{"formula": "Mo3ReS5Se3", "sg": "Pm", "xc": "r²SCAN+rVV10", "remark": "doubtful: it includes the strain energy of another functional's geometry", "E_f [eV/atom]": -0.77}
{"formula": "GeSi11", "sg": "Cm", "xc": "PBEsol", "remark": "doubtful: the gap is so narrow that the bands may be inverted", "orientationally averaged effective hole mass (harmonic average) [m_0]": 0.249}
{"formula": "W2Se3Te", "sg": "P3m1", "case": "at 8 GPa", "xc": "GW (G0W0@PBEsol)", "calculated E_g^dir [eV]": 1.616}
{"formula": "BaSrHfTiO6", "sg": "Pmmm", "case": "-1% biaxial strain in the (100) plane", "xc": "HSE03", "calculated E_g^dir [eV]": 3.799}
{"formula": "IrPt", "sg": "P4/mmm", "xc": "r²SCAN", "calculated band gap [eV]": 0.00}
{"formula": "HfTiO4 (hafnium titanate)", "sg": "Pc", "case": "+1.5% uniaxial strain along [001], other dimensions held", "xc": "r²SCAN", "remark": "doubtful", "electron effective mass m* [m_0]": 2.61}
{"formula": "MgLa6In", "sg": "P4/mmm", "xc": "optB88-vdW", "remark": "doubtful: it includes the strain energy of another functional's geometry", "E_f [eV/atom]": -0.16}
{"formula": "HfZr3Si2Ge2", "sg": "Pm", "xc": "PBE", "density of states within about 0.2 eV of the Fermi energy [states/eV per atom]": 0.231}
{"formula": "ZrHf5N6", "sg": "C2/m", "xc": "SevenNet-0 (machine-learned potential)", "lowest optical phonon frequency at Γ (imaginary shown as negative) [cm^-1]": 80.58}
{"formula": "MnCo2NiB4", "sg": "Pm", "xc": "MACE-MPA-0 (machine-learned potential)", "lowest optical phonon frequency at Γ (imaginary shown as negative) [cm^-1]": 162.1}
{"formula": "Al2B4N3As3", "sg": "Amm2", "case": "on the lattice of Al2B4N3P3", "xc": "rev-vdW-DF2", "electron effective mass m* [m_0]": 0.59}
{"formula": "K2AgFeF6", "sg": "Fm-3m", "case": "-2% uniaxial strain along [111]", "xc": "PBE", "remark": "not the ground state", "volume [Å³/atom]": 16.6}
{"formula": "Co4NiSi10", "sg": "I4/m", "case": "-2.25% biaxial strain in the (001) plane", "xc": "PET-OMat-S (machine-learned potential)", "strain energy [meV per atom]": 8.517, "average in-plane stress (σ_xx + σ_yy)/2 (tensile > 0) [GPa]": -4.523}
{"formula": "CdZn5S5Se", "sg": "P3m1", "case": "-2% biaxial strain in the (11-20) plane", "xc": "HSE06@PBE", "calculated E_g^dir [eV]": 2.246}
{"formula": "Sr2PbSnO6", "sg": "Fm-3m", "xc": "r²SCAN", "E_f [eV/atom]": -2.15}
{"formula": "LiAg3Ir2O6", "sg": "C2/m", "xc": "PBEsol", "density of states within about 0.4 eV of the Fermi energy [states/eV per atom]": 0.483, "spin polarisation near the Fermi level [%]": -39.38, "largest local spin magnetic moment μ_spin [μB]": 0.616}
{"formula": "Hg3Zn", "sg": "Fm-3m", "xc": "r²SCAN", "density of states within about 0.2 eV of the Fermi energy [states/eV per atom]": 0.263}
{"formula": "TiMoRuAu", "sg": "F-43m", "case": "at 2 GPa", "xc": "SCAN", "density of states within about 0.2 eV of the Fermi energy [states/eV per atom]": 1.267, "average electron speed at the Fermi level [10⁵ m/s]": 2.023}
{"formula": "SrBaRu2O6", "sg": "Fm-3m", "case": "-1.5% biaxial strain in the (001) plane", "xc": "AM05", "density of states within about 0.2 eV of the Fermi energy [states/eV per atom]": 0.655, "spin polarisation near the Fermi level [%]": 12.48}
{"formula": "K3VO3F2", "sg": "Fmm2", "xc": "PBE+U", "magnetization M [μB/atom]": 0.00}
{"formula": "L10 PtCo", "sg": "P4/mmm", "xc": "PBEsol", "remark": "not the ground state", "magnetization M [μB/atom]": 0.00, "expt.": "net moment 1.2 μB/atom"}
{"formula": "Hf6C5N", "sg": "P-3m1", "xc": "PBEsol", "E_f [eV/atom]": -1.22}
{"formula": "KTiOSe", "sg": "Pmm2", "xc": "PBE", "magnetization M [μB/atom]": 0.25}
{"formula": "LaSO", "sg": "Cmce", "case": "+1.5% uniaxial strain along [100]", "xc": "MACE-MPA-0 (machine-learned potential)", "volume [Å³/atom]": 19.8, "expt.": "unstrained LaSO (Cmce): volume 19.43 Å³/atom (diffraction)"}